Simulation summary

zinc-blende GaAs [F-43m]; PET-OMat-S (machine-learned potential); volume 24 Å³/atom; vs observed: volume 22.59 Å³/atom (diffraction)